First-principles data

With r²SCAN, we obtain for SrGaAlTe$_{4}$ (space group P4/nbm) a mean atomic volume of 33.6 Å3/atom.
With PBEsol, we obtain for Zr$_{2}$VGaN (space group Cmc2$_{1}$) a mean atomic volume of 15.0 Å3/atom.
With r²SCAN+SOC, we obtain for YAu$_{5}$ (space group P6/mmm) a mean atomic volume of 20.1 Å3/atom.
Calculations on MgYScPt$_{2}$ (space group I-4m2) ((001)-plane biaxial strain: +1%) with PET-OMat-S (machine-learned potential) yield a mean atomic volume of 21.2 Å3/atom.
With r²SCAN, we obtain for Al$_{3}$BN$_{4}$ (space group P-43m) ((110)-plane biaxial strain: +1%) a mean atomic volume of 9.4 Å3/atom.
With PBEsol, we obtain for MgYSiGe$_{2}$ (space group P3m1) a mean atomic volume of 21.0 Å3/atom.
Calculations on Ba$_{3}$Cd$_{2}$Sb$_{4}$ (space group C2/m) with r²SCAN yield a mean atomic volume of 35.5 Å3/atom. In experiments on it, the volume is 34.31 Å³/atom (120 K, diffraction).
With PBEsol, we obtain for KNa$_{2}$CuO$_{2}$ (space group I4mm) a mean atomic volume of 16.8 Å3/atom.
With PBEsol, we obtain for Ba$_{3}$Y (space group P-6m2) a mean atomic volume of 46.8 Å3/atom.
With MACE-MPA-0 (machine-learned potential), we obtain for MgNiO$_{2}$ (space group P4/mmm) a mean atomic volume of 9.6 Å3/atom.
Calculations on silicon(IV) oxide (space group I-42d) (+1% uniaxial strain parallel to [110]) with HISS yield a mean atomic volume of 15.7 Å3/atom. In experiments on unstrained SiO2 (P3121), the volume is 12.62 Å³/atom (diffraction).
Calculations on CeMnSi (space group P4/nmm) with r²SCAN yield a mean atomic volume of 18.5 Å3/atom.
With r²SCAN, we obtain for Cs3RbPd2Te3Se (space group P1) a mean atomic volume of 36.7 Å3/atom.
With r²SCAN, we obtain for MgZn2In2O6 (space group R3m) (-2% biaxial strain in the (11-20) plane) a mean atomic volume of 12.5 Å3/atom.
With PBEsol, we obtain for TaZnGaMg (space group I-4m2) a mean atomic volume of 16.1 Å3/atom.
With PET-OMat-S (machine-learned potential), we obtain for L21 TiCu$_{2}$Al ((001)-plane biaxial strain: +1.6%) a mean atomic volume of 13.8 Å3/atom. Measurements on unstrained TiCu2Al (Fm-3m) find a volume of 13.66 Å³/atom (diffraction).
With r²SCAN+rVV10, we obtain for MgYNi$_{2}$Ga$_{2}$ (space group C2/m) a mean atomic volume of 16.4 Å3/atom.
Calculations on ScGaN$_{2}$ (space group R-3m) (at a pressure of 2.5 GPa) with r²SCAN yield a mean atomic volume of 10.3 Å3/atom.
With MS0, we obtain for Ta$_{2}$Ru (space group P4/mmm) a mean atomic volume of 16.2 Å3/atom.
With PBEsol, we obtain for AcZn$_{2}$VN$_{4}$ (space group I-42m) (-2% uniaxial strain parallel to [001]) a mean atomic volume of 12.8 Å3/atom.
With HISS, we obtain for VNb$_{2}$W$_{3}$ (space group P4/mmm) a mean atomic volume of 15.9 Å3/atom.
Calculations on Ru2Al3 (space group I4/mmm) with r²SCAN-L yield a mean atomic volume of 13.6 Å3/atom.
With HSE06, we obtain for HfZr$_{3}$Ga$_{4}$Sb$_{4}$ (space group I4mm) a mean atomic volume of 21.6 Å3/atom.
Calculations on MgScPdNi (space group F-43m) with SOGGA yield a mean atomic volume of 15.5 Å3/atom.
With MEAM (force field), we obtain for D022 VPt$_{3}$ (+0.75% uniaxial strain parallel to [110]) a mean atomic volume of 14.5 Å3/atom. Experiment gives unstrained VPt3 (I4/mmm) a volume of 14.58 Å³/atom (diffraction).
Calculations on Sc$_{4}$AsSe$_{3}$ (space group Cmmm) ((001)-plane biaxial strain: +3%) with r²SCAN yield a mean atomic volume of 21.3 Å3/atom.
Calculations on Mg$_{2}$PSb$_{3}$ (space group Cmc2$_{1}$) with r²SCAN yield a mean atomic volume of 31.2 Å3/atom.
Calculations on V$_{6}$RuCo (space group Pm-3) with HSE06 yield a mean atomic volume of 12.6 Å3/atom.
Calculations on CoBiS (space group Pmn2$_{1}$) with r²SCAN yield a mean atomic volume of 18.2 Å3/atom.
With LDA, we obtain for trigonal elemental selenium (space group P3$_{1}$21) (remark: doubtful: it relaxed to a cell whose proportions differ from the given one's by over 8%) a mean atomic volume of 22.8 Å3/atom. Experiment gives Se (P3121) a volume of 27.10 Å³/atom (diffraction).
Calculations on SnGeSi$_{4}$ (space group P3m1) (+0.8% uniaxial strain parallel to [0001]) with PBEsol yield a mean atomic volume of 22.7 Å3/atom.
With LDA, we obtain for CsBC (space group P-6m2) a mean atomic volume of 14.0 Å3/atom.